Compound; Space group; Case; Method; Remark; Result; expt.
VAg2; P6/mmm, no. 191; -; DFT (r2SCAN); "not the ground state; doubtful"; E_form 0.48 eV/atom; -
SnAs; P63/mmc, no. 194; -; DFT (PBEsol); -; K_0 70 GPa; -
Na4OCl2; I4/mmm, no. 139; -; DFT (PBEsol); -; "shear modulus (VRH average) 16.96 GPa; Hill-averaged Young's modulus 42.71 GPa; second-order elastic constant C11 61.62 GPa; second-order elastic constant C12 9.54 GPa; second-order elastic constant C13 15.87 GPa"; -
BiNbO4; Cmc21, no. 36; +1% (001) biaxial strain; DFT (LDA); -; computed bandgap energy 2.24 eV; unstrained BiNbO4 (phase not stated): band gap 2.6 eV
MoPd3; R-3m, no. 166; -; hybrid DFT (HSE06); -; cell volume per atom 14.9 A^3/atom; -
Rb3K2I5; Immm; -; r2SCAN+D3(BJ)-ATM; -; hole conductivity effective mass (directional harmonic mean) 1.190 m_e; -
Ba2HfZrO6; P4/mmm, no. 123; -1.6% (001) biaxial strain; mBJ; -; computed E_g (direct) 4.515 eV; -
Hf2Si; I4/mcm, no. 140; -; TM; -; DOS within ~0.2 eV of E_F 0.387 states/eV per atom; -
hcp Cd; P63/mmc; -2.25% uniaxial strain along [11-20], other dimensions held; DFT (r2SCAN); without LO-TO splitting; highest Γ-point phonon frequency 91 cm⁻¹; -
rocksalt CaO; Fm-3m, no. 225; +1.6% axial strain in the [110] direction; rev-vdW-DF2; -; computed bandgap energy 3.62 eV; unstrained CaO (Fm-3m): band gap 7.0 eV
MgPtNiZn; I-4m2, no. 119; -; DFT (r2SCAN); -; "basal-plane ρλ 13.93 10⁻¹⁶ Ω m²; out-of-plane (c-axis) ρλ product 7.476 10⁻¹⁶ Ω m²"; -
Al3B2As5; R3m; -; DFT (PBEsol); without LO-TO splitting; highest Γ-point phonon frequency 632 cm⁻¹; -
Pb4Zn2Se5Te; P-3m1, no. 164; -; DFT (PBEsol); -; cell volume per atom 25.5 A^3/atom; -
Cu2Lu2STe3; C2; -; DFT (PBEsol); -; lowest zone-center optical phonon frequency (negative if imaginary) 58.17 cm⁻¹; -
KInCl4; I-4, no. 82; -; AK13; -; m_e* 2.81 m_e; -
FrLuTe2; P63/mmc, no. 194; -; r2SCAN+SOC; -; cell volume per atom 39.1 A^3/atom; -